Calculations on monoclinic WSnSi (space group Cm) with DFT (LDA) yield a formation energy of 0.08 eV per atom.

With DFT (PBE), we obtain for tetragonal Pb2ZrSnO6 (space group I4mm) a volume of 14.6 Å³ per atom.

Calculations on trigonal Bi3NiO6 (space group P31c) with PBE+U yield a volume of 16.4 Å³ per atom.

Calculations on orthorhombic PtAgPb (space group Imma) with DFT (PBE) yield a volume of 20.9 Å³ per atom.

Calculations on trigonal Pt4NiAl5 (space group P3m1) (in the Pt4NiSi5 lattice) with DFT (PBEsol) yield a density of states within about 0.2 eV of the Fermi level of 0.419 states/eV per atom.

Calculations on SnC2O6 (space group C222) with RPBE+D3 (remark: doubtful: it includes the strain energy of another functional's geometry) yield a formation energy of -0.73 eV per atom.

Calculations on AgCd2FeTe4 (space group Cm) (+3% biaxial strain in the (001) plane) with DFT (PBE) yield a lattice constant a of 15.51 Å, a lattice constant b of 4.652 Å, a lattice constant c of 7.615 Å, a density of 5.545 g/cm³, a mean distance to the nearest neighbour of 2.723 Å and a shortest distance from Te to its first shell of neighbours of 2.583 Å.

Calculations on macedonite (PbTiO3) with GW (G0W0 from PBE) yield a computed band gap of 3.55 eV.

Calculations on hexagonal Li8CoS6 (space group P63cm) with DFT (PBE) yield a net magnetic moment of 0.29 μB per atom.

Calculations on CeOSe (space group F-43m) with SevenNet-0 (machine-learned potential) yield a formation energy of -1.91 eV per atom.

Calculations on a sheet of GeS (-1.2% uniaxial strain in its plane, at right angles to a shortest lattice vector) with HSEsol (remark: doubtful: the step to a band edge, which was taken from another method's bands, may not hold here) yield a computed band gap of 1.92 eV.

Calculations on rhombohedral ordered PbTe0.5S0.5 (space group R-3m) with DFT (PBE) yield a formation energy of -0.46 eV per atom.

Calculations on monoclinic Zr3GeSi2N8 (space group Pm) with DFT (PBEsol) yield a density of 4.544 g/cm³, a mean distance to the nearest neighbour of 1.859 Å, a lattice constant a of 7.867 Å, a lattice constant b of 3.221 Å, a lattice constant c of 8.044 Å and a β of the conventional cell of 112.7 °.

Calculations on orthorhombic InB3N3As (space group Pmm2) with PBE+D3(BJ) yield a formation energy of 0.12 eV per atom.

Calculations on monoclinic In2GaAlO6 (space group Cm) with DFT (LDA) yield a lattice constant a of 11.87 Å, a lattice constant b of 3.133 Å, a lattice constant c of 5.933 Å, a density of 6.396 g/cm³, a mean distance to the nearest neighbour of 1.911 Å and a β of the conventional cell of 96.23 °.

Calculations on monoclinic PdNi3Si4 (space group Pm) (uniaxial strain ε = +1.2% along [001]) with DFT (r2SCAN) yield a volume of 12.7 Å³ per atom.

In the lab, Si3N4 (P63/m) shows a bulk modulus of 270 GPa (equation of state). Calculations on β-Si3N4 (space group P63/m) with DFT (PBEsol) yield a bulk modulus of 242 GPa.

With DFT (PBEsol), we obtain for PdAg3Cu2Sn2 (space group Pm) (-1% biaxial strain in the (100) plane) a density of states within about 0.2 eV of the Fermi level of 0.297 states/eV per atom, an energy relative to the unstrained cell of 1.678 meV/atom and a mean in-plane stress, positive in tension of -1.522 GPa.

Calculations on tetragonal YSi2NbO8 (space group I-4) with SevenNet-0+D3(BJ) (machine-learned potential) yield a shear modulus (Hill average) of 81.57 GPa, a Young's modulus (Hill average) of 213.5 GPa, an elastic constant C11 of 329.0 GPa, an elastic constant C12 of 144.4 GPa, an elastic constant C13 of 122.9 GPa and an elastic constant C33 of 254.5 GPa.

With DFT (r2SCAN), we obtain for trigonal PdCo2Si6 (space group P-3m1) a density of 5.359 g/cm³, a mean distance to the nearest neighbour of 2.286 Å, a lattice constant a of 3.774 Å, a lattice constant c of 9.868 Å and a mean distance from the Pd site to its 8 nearest neighbours of 2.497 Å.

Calculations on SiO2 (space group Pccn) (+1.6% biaxial strain in the (100) plane) with DFT (PBEsol) yield an energy relative to the unstrained cell of 4.209 meV/atom and a mean in-plane stress, positive in tension of 3.129 GPa.

With rev-vdW-DF2, we obtain for Nb4Se3 (space group R-3m) (on the lattice of Bi4Se3) a mean distance to the nearest neighbour of 2.652 Å and a mean distance from the Nb site to its 6 nearest neighbours of 3.080 Å.

With DFT (PBE), we obtain for rhombohedral W2MoN3 (space group R32) (R32 ordering, 42% unlike pairs) (remark: doubtful: it includes the strain energy of another functional's geometry) an energy relative to the R32 order with 67% unlike pairs of -7.367 meV/atom.

Experimentally, WO2 (P21/c) has a volume of 11.09 Å³/atom (diffraction). Calculations on hexagonal WO2 (space group P63/mmc) with r2SCAN+rVV10 yield a volume of 11.3 Å³ per atom.

Calculations on tetragonal CuIn3 (space group I4/mmm) with DFT (PBEsol) yield a formation energy of 0.16 eV per atom.

Calculations on Re2CoSi (space group F-43m) (on the lattice of Mn2CoSi) with WC yield a density of states within about 0.2 eV of the Fermi level of 0.818 states/eV per atom, a mean Fermi velocity of 2.619 10⁵ m/s, a spin polarisation near the Fermi level of -21.34 % and a largest spin moment on one atom of 0.931 μB.

With PET-OMAD-S (machine-learned potential), we obtain for orthorhombic Ti2Nb3CN4 (space group Immm) ((010)-plane biaxial strain: +1.2%) a volume of 10.4 Å³ per atom.

With DFT (r2SCAN), we obtain for La3Ta2N3O4 (space group I-4m2) a volume of 14.1 Å³ per atom.

With DFT (LDA), we obtain for orthorhombic Au4AgIn2Sn (space group Pmm2) (uniaxial strain ε = -0.75% along [100]) a density of states within about 0.2 eV of the Fermi level of 0.326 states/eV per atom.

With DFT (PBEsol), we obtain for orthorhombic NiAg2 (space group Immm) a density of states within about 0.2 eV of the Fermi level of 0.662 states/eV per atom and a mean Fermi velocity of 4.331 10⁵ m/s.

With AM05, we obtain for CdCl2 (space group P42/mnm) (remark: doubtful: it includes the strain energy of another functional's geometry) an energy relative to the Pnnm structure of 0.32 meV/atom.

Calculations on monoclinic TiPd2NiSi4 (space group Pm) with MACE-MPA-0 (machine-learned potential) yield a bulk modulus of 132 GPa.